CGe4Si3 (Pm) / LDA / V/N: 18.4 Å^3/atom
wolframite-type O4ScTa / r2SCAN / V/N: 11.6 Å^3/atom
AlCV2 MAX phase (P63/mmc), under uniaxial strain of +3% in the [1-100] direction / optB88-vdW / V/N: 12.4 Å^3/atom
AuInSb (P4/nmm) / rSCAN / V/N: 25.1 Å^3/atom
CuLiPt2 (Pmmm) / r2SCAN / V/N: 13.5 Å^3/atom
NiSiTa (P-62m) / optB86b-vdW / V/N: 13.5 Å^3/atom
Sc2Se2Te (Immm) / vdW-DF-C09 / V/N: 26.0 Å^3/atom
Al3As4GaInP (Cm) / r2SCAN / V/N: 23.4 Å^3/atom
CrMo3Ru2 (R-3m), (11-20) biaxial strain, ε = +2.4% / vdW-DF2 / V/N: 16.4 Å^3/atom
AlPtRuZn (F-43m) / revTPSS / V/N: 13.4 Å^3/atom
ZrAg3 (P63/mmc) / PBEsol / V/N: 18.0 Å^3/atom
AgSSeY (Cmm2) / vdW-DF-cx / V/N: 22.2 Å^3/atom
Mg2O4Si (Fd-3m), (110) biaxial strain, ε = +1% / SevenNet-l3i5 (machine-learned potential) / V/N: 9.8 Å^3/atom [experiment: unstrained Mg2O4Si (Fd-3m): volume = 9.36 Å³/atom (diffraction)]
TaCu2Al (P4mm) / PBEsol / V/N: 13.7 Å^3/atom
HgSe3Te2Zn4 (Imm2) / PET-OMat-S (machine-learned potential) / V/N: 27.3 Å^3/atom
MgSe3Zn2 (P3m1) / PBEsol / V/N: 23.5 Å^3/atom
Ga3Mg2Pd (Pmm2) / r2SCAN+rVV10 / V/N: 17.1 Å^3/atom
Cs2F6InLi (P-3m1) / r2SCAN / V/N: 18.4 Å^3/atom
AgCu2 (Immm) / r2SCAN (remark: doubtful: it relaxed to a cell whose proportions differ from the given one's by over 8%) / V/N: 13.4 Å^3/atom
Bi3La3Lu2Sb3Y (Cm) / PBEsol / V/N: 31.3 Å^3/atom
FeO2 (P42nm), +1.6% uniaxial strain along [100] / r2SCAN / V/N: 8.8 Å^3/atom [experiment: unstrained FeO2 (P1): volume = 14.21 Å³/atom (diffraction)]
Ti2Al (P63/mmc) / MS2 / V/N: 16.4 Å^3/atom
TaTi2AlB (P4/mmm) / HSE06 / V/N: 15.4 Å^3/atom
Sb2TiZr (R-3m) / r2SCAN / V/N: 23.4 Å^3/atom
AlO4P (P21), (001) biaxial strain, ε = -2.4% / SOGGA / V/N: 15.1 Å^3/atom [experiment: unstrained AlO4P (P3121): volume = 12.86 Å³/atom (diffraction)]
Li2MgSiTe4 (I-42m) / PET-OMat-S (machine-learned potential) / V/N: 30.8 Å^3/atom
BiLi2LuTe4 (P2/m) / rMS-RPBEl / V/N: 29.1 Å^3/atom
AlS2Sb3Se2Te2 (Cm) / rVV10 / V/N: 28.7 Å^3/atom
Al4CN2O (I-42m) / BEEF-vdW / V/N: 11.1 Å^3/atom
CuGaLa (Imm2) / PBEsol / V/N: 20.4 Å^3/atom
MoP3V2 (R32) / PET-OMAD-S (machine-learned potential) / V/N: 13.3 Å^3/atom
Al4CdP4Te (R3m) / MACE-MPA-0 (machine-learned potential) / V/N: 23.0 Å^3/atom